DFT results

1. SrFe₂P₄O₁₄ (#2), spins ferromagnetic: HSEsol net magnetic moment 0.48 μB/atom
2. hcp Ir, -1% biaxial strain in the (0001) plane: SevenNet-0 (machine-learned potential) lowest optical phonon at the zone centre (negative if imaginary) 61.92 cm⁻¹
3. CuInTe₂ (#122), +0.75% biaxial strain in the (100) plane: GGA-PBEsol volume 29.8 Å³/atom; vs lab value: unstrained CuInTe2 (I-42d): volume 29.33 Å³/atom (diffraction)
4. TiGeO4 (F-43m), on the lattice of SiGeO4: GGA-PBEsol lowest optical phonon at the zone centre (negative if imaginary) -285.9 cm⁻¹
5. GaAlN₂ (#160), R3m order with 50% unlike pairs: r2SCAN+rVV10 calculated band gap 3.18 eV
6. InBSb₂ (#51): DFT-LDA density of states within about 0.2 eV of the Fermi level 0.336 states/eV per atom
7. rhombohedral LaGaO₃ (#167), -1.2% biaxial strain in the (0001) plane: GGA-PBE calculated smallest direct gap 3.707 eV; vs lab value: unstrained LaGaO3 (Pnma): band gap 4.4 eV
8. ZrTi3Si4 (Pm): revTPSS density of states within about 0.2 eV of the Fermi level 0.308 states/eV per atom
9. Hf₂VSiO₈ (#115), at 1.5 GPa: GGA-PBE (remark: doubtful) mean distance to the nearest neighbour 1.944 Å
10. Cs2PbO3 (Cmcm): GGA-PBE calculated band gap 1.60 eV
11. InAlO₃ (#146), +1.5% biaxial strain in the (0001) plane: DFT-LDA (remark: doubtful) hole mass (harmonic mean over directions) 2.748 m_e
12. SiGe₃C₄ (#215), -3% biaxial strain in the (111) plane: GGA-PBEsol volume 10.9 Å³/atom
13. MoAl2 (Fm-3m): SevenNet-l3i5 (machine-learned potential) (remark: without LO-TO splitting) highest zone-center phonon frequency 219 cm-1
14. Y₃AlN₄ (#215): GGA-PBE calculated smallest direct gap 0.730 eV
15. KNaI₂ (#166), +3% biaxial strain in the (0001) plane: GGA-PBEsol volume 38.6 Å³/atom
16. Co₂Ge (#62), +1% biaxial strain in the (010) plane: GGA-PBE net magnetic moment 0.30 μB/atom
17. tetragonal perovskite BaTiO₃, +2% uniaxial strain along [100]: SevenNet-l3i5 (machine-learned potential) lowest optical phonon at the zone centre (negative if imaginary) -239.2 cm⁻¹
18. Ta4NbC5 (R-3m): PET-MAD-S 1.6 (machine-learned potential) shear modulus (Hill average) 135.8 GPa, Young's modulus (Hill average) 344.2 GPa, elastic constant C11 421.2 GPa, elastic constant C12 131.8 GPa, elastic constant C13 189.2 GPa, elastic constant C33 357.9 GPa
19. Si₄GeC₃ (#215): r2SCAN meta-GGA formation energy 0.16 eV/atom
20. GeSiO₄ (#65): GGA-PBEsol lattice constant a 6.062 Å, lattice constant b 6.129 Å, lattice constant c 2.785 Å, density 5.286 g/cm³, mean distance to the nearest neighbour 1.809 Å, shortest distance from O to its first shell of neighbours 1.799 Å
21. TiMnSi (#62): GGA-PBE net magnetic moment 0.47 μB/atom
22. AgLaF₄ (#187): HSE06 hybrid DFT calculated smallest direct gap 4.590 eV
23. Zn₂InAl₃O₈ (#8), +2% uniaxial strain along [100]: HSE06@PBE calculated band gap 3.84 eV
24. Cd₂MgS₂Se (#44): GGA-PBEsol calculated smallest direct gap 1.476 eV